Simulation summary

- At3KNa2 [P-3m1, no. 164]: PBEsol total (electronic + ionic) dielectric constant 7.2
- Pb3SnS4 [C2/m], +0.75% biaxial strain in the (001) plane: r²SCAN (remark: without LO-TO splitting) highest optical phonon frequency at Γ 232 cm^-1
- ClHHg [P1, no. 1]: HSE06+D3(BJ) calculated min. direct gap 3.386 eV, hole effective mass (harmonic mean over directions) 1.750 m_e, G_H 4.51 GPa, Young's modulus (Voigt–Reuss–Hill average) 11.55 GPa, Voigt-Reuss-Hill Poisson ratio ν_VRH 0.281, v_L (polycrystal) 1.596 km s⁻¹
- α-lithia: PBEsol electron effective mass 0.51 m_e
- vanadium diselenide (VSe2) [R3m, no. 160], at 4 GPa: PBEsol+SOC magnetic moment per atom 0.25 μB/atom
- Al2TiZn [I4/mmm, no. 139]: PBEsol Debye characteristic temperature from elastic data 522.6 K
- MoSi2W [Imm2, no. 44]: PBEsol Voigt-Reuss-Hill Poisson ratio ν_VRH 0.285, v_L (polycrystal) 6.235 km s⁻¹, shear sound speed (polycrystalline) 3.419 km s⁻¹, Debye characteristic temperature from elastic data 464.3 K
- CNNb2Ta2 [Pm, no. 6]: r²SCAN room-temperature resistivity 18.9 micro-ohm cm
- AuTi2V [P4_2/mmc, no. 131]: HISS calculated electronic band gap 0.00 eV
- Cl2H4O2Sr [C2/m, no. 12]: HSEsol (remark: doubtful: it relaxed to a cell whose proportions differ from the given one's by over 8%) average volume per atom 18.2 Å³/atom; vs measured: Cl2H4O2Sr (C2/c): volume = 13.23 Å³/atom (2 K, diffraction)
- NiV [Pm-3m, no. 221], on the lattice of MoV: LDA magnetic moment per atom 0.64 μB/atom
- OSSb2Se [C2/m, no. 12]: rVV10 G_H 16.32 GPa, Young's modulus (Voigt–Reuss–Hill average) 41.26 GPa, Voigt-Reuss-Hill Poisson ratio ν_VRH 0.264
- OS3Si2 [C2, no. 5], +3% biaxial strain in the (010) plane: PBEsol frequency of the lowest Γ-point optical mode (negative values denote imaginary frequencies) 95.62 cm^-1
- CaTaNO2 [I4/mcm]: r²SCAN hole effective mass (harmonic mean over directions) 0.395 m_e
- CdO6PbSb2 [R3, no. 146]: SCAN+rVV10 enthalpy of formation -1.22 eV per atom
- Co3Ir3Ni2Si4 [I-42m, no. 121]: PET-OMat-S (machine-learned potential) average volume per atom 13.5 Å³/atom